Calculated properties

AsAuBaSr (F-43m) | r²SCAN | V/N 29.8 Å3/atom
CuRu2W (Fm-3m) | r²SCAN+SOC | V/N 13.7 Å3/atom
LaO10Pd4Y3 (Pm), (001) in-plane biaxial strain of +2.4% | r²SCAN | V/N 13.1 Å3/atom
InO4P (F-43m) | B3LYP | V/N 22.5 Å3/atom [lab value: InO4P (Cmcm): volume 11.75 Å³/atom (diffraction)]
Cd2Cs2SSe2 (C2/m), (100) in-plane biaxial strain of -1% | SevenNet-0+D3(BJ) (machine-learned potential) | V/N 33.0 Å3/atom
LuMgNS (P4/mmm) | LAK | V/N 15.8 Å3/atom
cubic GaN, +0.75% strain applied along the [111] axis | PET-OMat-S (machine-learned potential) | V/N 11.8 Å3/atom [lab value: unstrained GaN (P63mc): volume 11.52 Å³/atom (diffraction)]
Ge3S2Se2Te2 (P3m1) | r²SCAN+rVV10 | V/N 23.3 Å3/atom
GaIrS (Pmn2_1) | rVV10 | V/N 17.3 Å3/atom
AlIn3P3Sb (R3m) | r²SCAN | V/N 26.4 Å3/atom
Ge3Sn (R3m), (0001) in-plane biaxial strain of +1% | vdW-DF2 | V/N 30.4 Å3/atom
Ga (P-1) | LDA | V/N 17.5 Å3/atom [lab value: Ga (Cmcm): volume 18.63 Å³/atom (220 K, diffraction)]